MoVTi6C4 (R3m) | HSE | density of states within about 0.4 eV of the Fermi level: 0.501 states/eV per atom
Ti3VW2Rh3Ga3 (Imm2) | HISS (remark: not the ground state) | density of states within about 0.4 eV of the Fermi level: 0.214 states/eV per atom | spin polarisation near the Fermi level: -67.12 % | largest spin moment on one atom: 2.800 μB | energy of mixing from TiVRhGa and TiWRhGa in the F-43m structure: -79.74 meV/atom
Cr2MnMo3V6 (Cmmm) | vdW-DF-C09 | density of states within about 0.4 eV of the Fermi level: 0.756 states/eV per atom
Ta4NbW (Amm2) | revTPSS | density of states within about 0.4 eV of the Fermi level: 1.144 states/eV per atom
InZnBa (C2/m) | HSE | density of states within about 0.4 eV of the Fermi level: 0.557 states/eV per atom
SnNbZr (I4/mmm) | HSE | density of states within about 0.4 eV of the Fermi level: 0.463 states/eV per atom
MoNb5CN5 (P3m1) | r2SCAN-L | density of states within about 0.4 eV of the Fermi level: 0.262 states/eV per atom
Ti3C2Al MAX phase | r2SCAN+rVV10 | density of states within about 0.4 eV of the Fermi level: 0.291 states/eV per atom
GaB2N2Sb (P3m1) | LDA | density of states within about 0.4 eV of the Fermi level: 0.154 states/eV per atom
Al3N2As (Cm) | r2SCAN+SOC | density of states within about 0.4 eV of the Fermi level: 0.066 states/eV per atom
cubic spinel V2MgO4, ε_[001] = -0.8%, uniaxial | r2SCAN+rVV10 (remark: not the ground state) | density of states within about 0.4 eV of the Fermi level: 0.505 states/eV per atom | spin polarisation near the Fermi level: 99.43 % | largest spin moment on one atom: 1.640 μB | energy relative to the unstrained cell: 0.065 meV/atom | uniaxial stress, positive in tension: -0.030 GPa; vs measured: V2MgO4 (Fd-3m): ordered moment 0.47 μB (for V, the component along c, at a low temperature, by neutron diffraction, on a single crystal)
Co2Zn2N (P4/mmm) | HSE03 | density of states within about 0.4 eV of the Fermi level: 0.244 states/eV per atom | spin polarisation near the Fermi level: -30.30 % | largest spin moment on one atom: 1.191 μB
La3As2Se (C2/m) | r²SCAN | density of states within about 0.4 eV of the Fermi level: 0.345 states/eV per atom
L12 Pd3Cr | LDA | density of states within about 0.4 eV of the Fermi level: 1.132 states/eV per atom | largest spin moment on one atom: 2.709 μB
Nb5TaN6 (P-6) | GGA-PBEsol | density of states within about 0.4 eV of the Fermi level: 0.166 states/eV per atom | shear modulus (Hill average): 180.7 GPa | Young's modulus (Hill average): 454.0 GPa | highest zone-centre vibration of the computed cell: 686.1 cm⁻¹ | energy of mixing from TaN and NbN in the P-62m structure: -3.166 meV/atom | Poisson's ratio (Hill average): 0.256
ScLaSb (P4/nmm) | r²SCAN | density of states within about 0.4 eV of the Fermi level: 1.056 states/eV per atom | highest zone-centre vibration of the computed cell: 230.9 cm⁻¹